MgNZr3 [Pmmm, #47] was studied in PET-OMAD-S (machine-learned potential) (remark: without LO-TO splitting), where its highest zone-center phonon equals 578 cm-1.
Within GGA-PBEsol, Co4Ge3Nb2SiTa2 [I-42m, #121] is found to have a transverse speed of sound in a polycrystal of 3.394 km/s and an elastic Debye temperature of 457.6 K.
ClIO2PbSrZn [Cm, #8] was studied in MACE-MPA-0 (machine-learned potential) (remark: without LO-TO splitting), where its highest zone-center phonon equals 629 cm-1.
SeTi2 [P63/mmc, #194] (on the lattice of Ti2Te) was studied in GGA-PBEsol, where its density of states within about 0.2 eV of the Fermi level equals 0.756 states/eV per atom.
Within LDA+SOC, CoMo3 [Pm-3n, #223] (on the lattice of Mo3Al) is found to have a calculated band gap of 0.0 eV.
Within HISS, C4SiTaV2 [P3m1, #156] (+1% biaxial strain in the (10-10) plane) is found to have a calculated band gap of 0.0 eV.
Ag3As11 [Cm, #8] (-2% biaxial strain in the (001) plane) was studied in HSE, where its volume equals 25 Å³/atom.
Measurements on SZn (cubic, F-43m) find a formation enthalpy of -205.2 kJ/mol (298 K). SZn [I4/m, #87] was studied in GGA-PBEsol, where its formation energy equals -0.7 eV/atom.
Within HSE, BaHfSe3 [P-1, #2] (remark: without LO-TO splitting) is found to have a highest zone-center phonon of 229 cm-1.
GaPt2SbZr2 [I-42d, #122] (at 1 GPa) was studied in PET-MAD-S 1.6 (machine-learned potential), where its volume equals 21 Å³/atom.
Within HSE, MnPtNi4 [Cmmm] (+0.75% uniaxial strain along [100]) is found to have a calculated band gap of 0.0 eV.
Within G0W0+BSE, SbNO [Cc] is found to have a binding energy of the lowest direct exciton of 0.713 eV, an energy of the lowest bright exciton of 2.725 eV and a refractive index at 589 nm with excitons of 2.185.
Within GGA-PBEsol, Y3CuPbS7 [P63] is found to have a formation energy of -1.4 eV/atom.
Experimentally, unstrained TeZn (F-43m) has a volume of 28.22 Å³/atom (diffraction). sphalerite TeZn (-1.2% uniaxial strain along [001]) was studied in LDA, where its volume equals 27 Å³/atom.
Within BEEF-vdW, AuCl3Cs4 [Pm-3m, #221] is found to have a Poisson's ratio (Hill average) of 0.275, a longitudinal speed of sound in a polycrystal of 2.197 km/s, a transverse speed of sound in a polycrystal of 1.224 km/s and an elastic Debye temperature of 112.0 K.
When BeTe (F-43m) is measured, the highest zone-centre phonon is 461 cm⁻¹ (film, Raman scattering). Within GGA-PBEsol, zinc-blende BeTe (-1% uniaxial strain along [001]) (remark: without LO-TO splitting) is found to have a highest zone-center phonon of 474 cm-1.
Br2Cl4Rb2Ti [I4/mmm, #139] was studied in HSE, where its calculated band gap equals 3.1 eV.
NaTl-type AlLi (+0.75% biaxial strain in the (110) plane) was studied in r²SCAN, where its volume equals 16 Å³/atom.
Sn2Bi2S5 [Cm] was studied in GGA-PBEsol, where its shear modulus (Hill average) equals 21.44 GPa, its Young's modulus (Hill average) equals 54.56 GPa, its highest zone-centre vibration of the computed cell equals 235.4 cm⁻¹, its Poisson's ratio (Hill average) equals 0.272, its longitudinal speed of sound in a polycrystal equals 3.433 km/s and its transverse speed of sound in a polycrystal equals 1.921 km/s.
Within GGA-PBEsol, Li2Se3Si [Imm2, #44] is found to have a lowest optical phonon at the zone centre (negative if imaginary) of 44.55 cm⁻¹.
ErMnNi4 [F-43m] was studied in BLYP+U, where its density of states within about 0.2 eV of the Fermi level equals 1.759 states/eV per atom, its spin polarisation near the Fermi level equals -77.17 % and its largest spin moment on one atom equals 3.725 μB.
MgNOY [Pmc21, #26] was studied in r²SCAN, where its volume equals 14 Å³/atom.
AlNbNiRu [I-4m2, #119] (at 8 GPa) was studied in GGA-PBEsol, where its lowest optical phonon at the zone centre (negative if imaginary) equals 169.6 cm⁻¹.
Ag3AuHf2 [P4mm, #99] was studied in PET-OMat-S (machine-learned potential) (remark: doubtful: the cell is unstable against strain in DFT), where its elastic constant C11 equals 135.3 GPa, its elastic constant C12 equals 137.2 GPa, its elastic constant C13 equals 95.55 GPa, its elastic constant C33 equals 205.0 GPa and its elastic constant C44 equals 54.45 GPa.